Simulation summary

CdCl2-type magnesium chloride, biaxially strained by +3% in the (0001) plane, cell otherwise fixed by GW (G0W0@PBE) => calculated direct band gap 7.789 eV [experiment: unstrained MgCl2 (R-3m): band gap 9.2 eV]
ordered Hf0.5Zr0.5N [P-6m2], uniaxially strained by +1% along [1-100] by WC (remark: doubtful) => Fermi velocity averaged over the Fermi surface 4.667 10⁵ m/s
NbS (niobium monosulfide) [F-43m] by LDA => near-Fermi-level density of states (DOS, window half-width ≈ 0.2 eV) 1.263 states/eV per atom, Fermi velocity averaged over the Fermi surface 3.823 10⁵ m/s
ordered Mg0.5Cd0.5CuO2 [Pm] by PBE (remark: doubtful: the cell may not be fully relaxed) => magnetic moment per atom 0.21 μB/atom
PbGeSi14 [P-42m], +1% equibiaxial strain in (100) by PET-MAD-S 1.6 (machine-learned potential) => strain energy E_s 1.865 meV per atom, ⟨σ_∥⟩ (tension positive) 1.350 GPa
strontium lead zirconium oxide SrPbZr2O6 [P4/mmm] by SevenNet-l3i5 (machine-learned potential) => average volume per atom 14.9 Å³/atom
ZrTiSi2 [Pmmm] by MACE-MPA-0 (machine-learned potential) => G_VRH 40.44 GPa, E_VRH 108.6 GPa
rock salt zinc sulphide [Fm-3m] by PBEsol => average volume per atom 15.8 Å³/atom [experiment: ZnS (4-layer polytype, P63mc): volume 19.81 Å³/atom (diffraction)]